Simulation summary

Task: estimate the r2SCAN+rVV10 result for ordered InTe₀.₅S₀.₅ (P6̄m2).
Answer: formation energy -0.52 eV/atom

Task: estimate the r2SCAN result for Li₂AuGe (F4̄3m).
Answer: formation energy -0.50 eV/atom

Task: estimate the r2SCAN+rVV10 result for the (10-12) surface of HfNb2C3 (P-3m1).
Answer: surface energy 1.97 J/m2

Task: estimate the r2SCAN+rVV10, against HSE06's band edges result for N on O's site in CO2 (Pa-3) (remark: relaxed again to a volume 8% smaller than its try's).
Answer: defect's deepest level, from the nearer band edge 3.97 eV, defect's donor level, below the conduction-band bottom 8.13 eV, defect's acceptor level, above the valence-band top 4.77 eV, defect's classical barrier to capture 8.67 eV and peak energy of the acceptor's emission 4.25 eV

Task: estimate the r2SCAN result for the (100) surface of CaPdAl (Pbcm).
Answer: surface energy 0.70 J/m2

Q: What does r2SCAN give for AlNbO4 (P-421m)?
A: The magnetic moment is 0.00 μB/atom.

Q: What does r2SCAN give for CsGdMgTe3 (Cmcm)?
A: The density is 4.96 g/cm³, the energy above competing phases is -12 meV/atom and the cohesive energy is 3.67 eV/atom.

Task: estimate the r2SCAN result for Ta₃SiN₄ (Pm3̄m).
Answer: shear modulus 91 GPa and Young's modulus 247 GPa

Q: What does r2SCAN give for a (102) slab of CoNiAl₂ (P4/mmm)?
A: The adsorption energy of C by r2SCAN is 1.831 eV, the adsorption energy of CH3 by r2SCAN is 0.42 eV and the adsorption energy of C less that of CH3 by r2SCAN is 1.41 eV.

Task: estimate the r2SCAN+rVV10, without spin-orbit coupling, averaged at 300 K, over all directions result for Sr2Zn2As3 (C2/m).
Answer: mean hole mass 0.41 mₑ

Q: What does optB86b-vdW give for SrPb3S4 (R-3m)?
A: The magnetic moment is 0.00 μB/atom.

Task: estimate the r2SCAN result for a (210) slab of Ta₂CN (P4/mmm).
Answer: surface energy 1.89 J/m2

Task: estimate the r2SCAN result for K₂Y₄Cu₄Se₉ (C2/m).
Answer: shear modulus 30 GPa and Young's modulus 75 GPa

Q: What does HSE06 give for rubidium trimolybdate (C2/c)?
A: The calculated band gap is 5.07 eV.

Task: estimate the r2SCAN, Reuss's bound at 300 K result for Sc₃TiO₆ (Ia3̄).
Answer: Reuss bulk modulus at 300 K by r2SCAN 179.9 GPa

Task: estimate the a search for surface states (r2SCAN+rVV10) result for TlTeS (P1).
Answer: calculated semilocal surface band gap 0.91 eV

Task: estimate the PBEsol result for YZr4N6 (Cmcm).
Answer: magnetic moment 0.00 μB/atom

Task: estimate the r2SCAN+rVV10 result for DyMoB₄ (Pbam).
Answer: bulk modulus 227 GPa

Task: estimate the r2SCAN result for SrSm₂FeS₅ (I4/mcm).
Answer: density 5.05 g/cm³ and energy above competing phases 59 meV/atom

Task: estimate the r2SCAN result for the (101) surface of SrIrAl4Si2 (P4/mmm).
Answer: surface energy 1.17 J/m2

Q: What does r2SCAN give for the (100) surface of B2 PdBe (Pm-3m)?
A: The surface energy is 1.86 J/m2.

Q: What does r2SCAN give for a (213̄0) slab of Hf₅CSb₃ (P6₃/mcm)?
A: The work function is 4.12 eV.

Q: What does r2SCAN give for MnCoP (Pnma)?
A: The largest atomic moment is 3.14 μB, the size of the spin polarisation at Fermi level is 48 % and the lead of parallel spins over the best other order is 50 meV per magnetic atom.

Q: What does r2SCAN give for CaW2O6 (Pnma) (remark: the magnetic order is undecided)?
A: The magnetic moment is 0.00 μB/atom.

Task: estimate the r2SCAN result for B2 NiIn.
Answer: shear modulus 46 GPa and Young's modulus 125 GPa

Task: estimate the r2SCAN result for Ca₂Bi₁₀O₁₇ (P1).
Answer: electronic permittivity by r2SCAN 5.40

Task: estimate the r2SCAN result for a (013̄) slab of Mn₃Fe₉Rh (P1).
Answer: surface energy 2.38 J/m2

Task: estimate the DD-r2SCANH with spin-orbit coupling result for Sc6TeO12 (R-3).
Answer: excess of the least direct gap over the band gap by DD-r2SCANH 0.00 eV

Q: What does r2SCAN give for KCuO (I4/mmm)?
A: The volume is 19.5 Å³/atom.
Experimentally, it has a volume of 19.82 Å³/atom (diffraction).

Q: What does r2SCAN+rVV10 give for copper(II) thiocyanate (P1̄)?
A: The density is 2.55 g/cm³, the energy above competing phases is 341 meV/atom and the cohesive energy is 4.81 eV/atom.
When it is measured, the density is 2.356 g/cm³.

Q: What does QSGW give for YBi₂O₄Cl (P4/mmm)?
A: The calculated band gap is 3.83 eV.
When it is measured, the band gap is 2.5 eV (powder, diffuse reflectance).

Q: What does r2SCAN give for K₂HgGeTe₄ (I4̄2m)?
A: The bulk modulus is 19 GPa.